First-principles data

When FeMgO3 (space group R-3, #148) (+2% biaxial strain in the (0001) plane) is calculated with DFT (PBE), the a-axis length is 5.053 Å, the unit-cell parameter c is 13.53 Å, the crystal density is 4.268 g cm⁻³, the mean nearest-neighbour distance is 1.935 Å, the shortest Fe–neighbor distance in the first coordination shell is 1.907 Å and the distance from iron to the furthest atom in its first coordination sphere is 1.913 Å.
We ran DFT (PBEsol) on Sn2CuAg5 (space group Pm, #6) and found that its a-axis length is 5.066 Å, its unit-cell edge length b is 4.685 Å, its unit-cell parameter c is 5.894 Å, its crystal density is 9.976 g cm⁻³, its mean nearest-neighbour distance is 2.850 Å and its β (conventional cell) is 90.38 °.
When Cr3NaK2F12 (space group R-3m, #166) is calculated with PBE+U, the a-axis length is 7.474 Å and the unit-cell parameter c is 17.99 Å.
When NaAsVO4 (space group R-3, #148) is calculated with PBE+U, the a-axis length is 5.121 Å and the unit-cell parameter c is 27.10 Å.
When SnSi3CGe3 (space group Cm, #8) (-2.25% biaxial strain in the (001) plane) is calculated with DFT (PBE), the a-axis length is 7.573 Å, the unit-cell edge length b is 7.507 Å, the unit-cell parameter c is 6.578 Å, the crystal density is 4.638 g cm⁻³, the mean nearest-neighbour distance is 2.144 Å and the shortest Ge–neighbor distance in the first coordination shell is 2.374 Å.
We ran DFT (PBEsol) on SnAu6Ge (space group Pmm2, #25) (-2.4% biaxial strain in the (001) plane) and found that its a-axis length is 4.725 Å, its unit-cell edge length b is 5.763 Å, its unit-cell parameter c is 5.189 Å, its crystal density is 16.14 g cm⁻³, its mean nearest-neighbour distance is 2.862 Å and its shortest Sn–neighbor distance in the first coordination shell is 2.881 Å.
We ran DFT (PBE) on CrAsP3 (space group C2/c, #15) and found that its a-axis length is 5.303 Å, its unit-cell edge length b is 10.92 Å, its unit-cell parameter c is 11.07 Å and its β (conventional cell) is 96.70 °.
We ran DFT (PBE) on VDyB4 (space group Pbam, #55) and found that its a-axis length is 6.004 Å, its unit-cell edge length b is 11.63 Å and its unit-cell parameter c is 3.445 Å.
We ran DFT (PBEsol) on Sn2ZnCdO6 (space group R3, #146) (+0.75% uniaxial strain along [0001]) and found that its a-axis length is 5.390 Å, its unit-cell parameter c is 14.48 Å, its crystal density is 6.989 g cm⁻³, its mean nearest-neighbour distance is 2.062 Å, its shortest Zn–neighbor distance in the first coordination shell is 2.052 Å and its distance from zinc to the furthest atom in its first coordination sphere is 2.295 Å.
When VWS2Se2 (space group P-6m2, #187) is calculated with PBE+D3(BJ), the a-axis length is 3.207 Å, the unit-cell parameter c is 12.30 Å, the crystal density is 6.923 g cm⁻³ and the mean nearest-neighbour distance is 2.440 Å.
When GeScSbTe4 (space group I-4m2) (+1.5% uniaxial strain along [001]) is calculated with DFT (PBE), the a-axis length is 6.019 Å, the unit-cell parameter c is 12.20 Å, the crystal density is 5.632 g cm⁻³, the mean nearest-neighbour distance is 2.985 Å, the shortest Te–neighbor distance in the first coordination shell is 2.951 Å and the distance from tellurium to the furthest atom in its first coordination sphere is 3.086 Å.
We ran DFT (PBEsol) on baddeleyite TiO2 (-1% biaxial strain in the (010) plane) and found that its a-axis length is 4.739 Å, its unit-cell edge length b is 4.907 Å, its unit-cell parameter c is 4.955 Å, its crystal density is 4.675 g cm⁻³, its mean nearest-neighbour distance is 1.925 Å and its shortest Ti–neighbor distance in the first coordination shell is 1.886 Å. When unstrained TiO2 (akaogiite, P21/c) is measured, the density is 4.72 g/cm³.
We ran r2SCAN meta-GGA on Ge2Sb2SeSTe3 (space group Cm) (at 2 GPa) and found that its a-axis length is 13.09 Å, its unit-cell edge length b is 5.790 Å, its unit-cell parameter c is 9.304 Å, its crystal density is 5.808 g cm⁻³, its mean nearest-neighbour distance is 2.676 Å and its shortest S–neighbor distance in the first coordination shell is 2.545 Å.
We ran DFT (PBEsol) on NbHfPb2O6 (space group P4/mmm, #123) (-0.5% uniaxial strain along [001]) and found that its a-axis length is 4.084 Å, its unit-cell parameter c is 8.128 Å, its crystal density is 9.578 g cm⁻³, its mean nearest-neighbour distance is 2.193 Å, its shortest O–neighbor distance in the first coordination shell is 1.993 Å and its distance from oxygen to the furthest atom in its first coordination sphere is 2.071 Å.
When In2PAs (space group P-4m2) (+1.6% biaxial strain in the (110) plane) is calculated with DFT (PBEsol), the a-axis length is 4.223 Å, the unit-cell parameter c is 6.058 Å, the crystal density is 5.161 g cm⁻³, the mean nearest-neighbour distance is 2.584 Å, the shortest As–neighbor distance in the first coordination shell is 2.628 Å and the distance from arsenic to the furthest atom in its first coordination sphere is 2.628 Å.
We ran DFT (PBEsol) on cubic Rb2S and found that its a-axis length is 7.679 Å, its crystal density is 2.978 g cm⁻³, its mean nearest-neighbour distance is 3.325 Å and its minimum distance from Rb to any other atom is 3.325 Å. As measured, it has a = 7.65 Å (antifluorite) and a density of 2.912 g/cm³ (C1).
We ran DFT (PBE) on FeB-type MnB (space group Pnma, #62) and found that its a-axis length is 5.441 Å, its unit-cell edge length b is 2.981 Å, its unit-cell parameter c is 4.112 Å, its crystal density is 6.548 g cm⁻³, its mean nearest-neighbour distance is 1.982 Å and its shortest Mn–neighbor distance in the first coordination shell is 2.162 Å. Measurements on MnB (Pnma) find a = 5.563, b = 2.977, c = 4.147 Å (300 K, diffraction, on the paper's own axes) and a density of 6.12 g/cm³ (288 K).
When SnCoLiO4 (space group Imma, #74) is calculated with PBE+U, the a-axis length is 5.844 Å, the unit-cell edge length b is 6.282 Å and the unit-cell parameter c is 8.413 Å.
When HfSnPtSe6 (space group P3m1) is calculated with PBE+D3(BJ), the a-axis length is 3.766 Å, the unit-cell parameter c is 17.11 Å, the crystal density is 7.637 g cm⁻³, the mean nearest-neighbour distance is 2.637 Å, the shortest Se–neighbor distance in the first coordination shell is 2.523 Å and the distance from selenium to the furthest atom in its first coordination sphere is 2.715 Å.
When ZnCdGa4O8 (space group F-43m) (at 10 GPa) is calculated with DFT (PBEsol), the a-axis length is 8.362 Å, the crystal density is 6.641 g cm⁻³, the mean nearest-neighbour distance is 1.970 Å, the shortest Zn–neighbor distance in the first coordination shell is 1.974 Å, the distance from zinc to the furthest atom in its first coordination sphere is 1.974 Å and the ΔV/V_0 is -4.883 %.
When W2NbTa (space group P2/m, #10) (-1% uniaxial strain along [100]) is calculated with DFT (PBEsol), the a-axis length is 2.751 Å, the unit-cell edge length b is 4.547 Å, the unit-cell parameter c is 5.324 Å, the crystal density is 16.23 g cm⁻³, the mean nearest-neighbour distance is 2.751 Å and the shortest Ta–neighbor distance in the first coordination shell is 2.751 Å.
When Ta3Nb3Ge2 (space group R32) (-0.75% uniaxial strain along [0001]) is calculated with DFT (PBEsol), the a-axis length is 7.247 Å, the unit-cell parameter c is 8.786 Å, the crystal density is 12.05 g cm⁻³, the mean nearest-neighbour distance is 2.627 Å, the shortest Nb–neighbor distance in the first coordination shell is 2.554 Å and the distance from niobium to the furthest atom in its first coordination sphere is 3.162 Å.
When Ni8Pr2As (space group Amm2, #38) is calculated with DFT (PBE), the a-axis length is 3.974 Å, the unit-cell edge length b is 16.69 Å and the unit-cell parameter c is 4.960 Å.
We ran DFT (PBEsol) on YSc3AlInN6 (space group Pmm2) (-1.6% uniaxial strain along [100]) and found that its a-axis length is 3.143 Å, its unit-cell edge length b is 4.597 Å, its unit-cell parameter c is 9.548 Å, its crystal density is 5.412 g cm⁻³, its mean nearest-neighbour distance is 2.204 Å and its shortest N–neighbor distance in the first coordination shell is 2.128 Å.
We ran r2SCAN+D3(BJ) on MoW2NbSe8 (space group Pmm2, #25) (-0.75% biaxial strain in the (010) plane) and found that its a-axis length is 3.316 Å, its unit-cell edge length b is 12.97 Å, its unit-cell parameter c is 5.744 Å, its crystal density is 7.989 g cm⁻³, its mean nearest-neighbour distance is 2.530 Å and its shortest W–neighbor distance in the first coordination shell is 2.518 Å.
We ran DFT (PBEsol) on Pb4Pt (space group P4/nbm, #125) (at 1.5 GPa) and found that its a-axis length is 6.676 Å, its unit-cell parameter c is 5.811 Å, its crystal density is 13.13 g cm⁻³, its mean nearest-neighbour distance is 2.882 Å, its shortest Pb–neighbor distance in the first coordination shell is 2.882 Å and its distance from lead to the furthest atom in its first coordination sphere is 3.717 Å. In experiments on Pb4Pt (P4/nbm) at ambient pressure, a = 6.66, c = 5.97 Å.
When Al4CuAu (space group I422, #97) (+2% uniaxial strain along [001]) is calculated with DFT (PBEsol), the a-axis length is 6.124 Å, the unit-cell parameter c is 5.168 Å, the crystal density is 6.314 g cm⁻³, the mean nearest-neighbour distance is 2.631 Å, the shortest Al–neighbor distance in the first coordination shell is 2.654 Å and the distance from aluminum to the furthest atom in its first coordination sphere is 2.670 Å.
We ran DFT (PBEsol) on CuLi2Cl3 (space group P-3m1, #164) and found that its a-axis length is 3.586 Å, its unit-cell parameter c is 8.630 Å, its crystal density is 3.176 g cm⁻³, its mean nearest-neighbour distance is 2.513 Å, its shortest Cu–neighbor distance in the first coordination shell is 2.499 Å and its distance from copper to the furthest atom in its first coordination sphere is 2.499 Å.
When SnGeO4 (space group Cmmm) is calculated with DFT (PBEsol), the a-axis length is 6.450 Å, the unit-cell edge length b is 6.562 Å, the unit-cell parameter c is 3.060 Å, the crystal density is 6.547 g cm⁻³ and the mean nearest-neighbour distance is 1.929 Å.
We ran r2SCAN meta-GGA on rock-salt CsCl (space group Fm-3m) (at 2 GPa) and found that its a-axis length is 6.762 Å, its crystal density is 3.616 g cm⁻³, its mean nearest-neighbour distance is 3.381 Å, its shortest Cl–neighbor distance in the first coordination shell is 3.381 Å, its distance from chlorine to the furthest atom in its first coordination sphere is 3.381 Å and its ΔV/V_0 is -9.949 %. Measurements on CsCl (halite type, Fm-3m) at ambient pressure find a density of 3.23 g/cm³ (high-temperature phase). Measurements on CsCl (β (rock salt), Fm-3m) at ambient pressure find a = 7.11 Å (above 730 K).
When Ti2ZrHfSe8 (space group Pmm2, #25) (+2% biaxial strain in the (001) plane) is calculated with DFT (PBEsol), the a-axis length is 5.274 Å, the unit-cell edge length b is 5.276 Å, the unit-cell parameter c is 10.38 Å, the crystal density is 5.736 g cm⁻³, the mean nearest-neighbour distance is 2.547 Å and the shortest Se–neighbor distance in the first coordination shell is 2.454 Å.
When Zn2MnO4 (space group P4122) is calculated with PBE+U, the a-axis length is 6.021 Å and the unit-cell parameter c is 8.378 Å.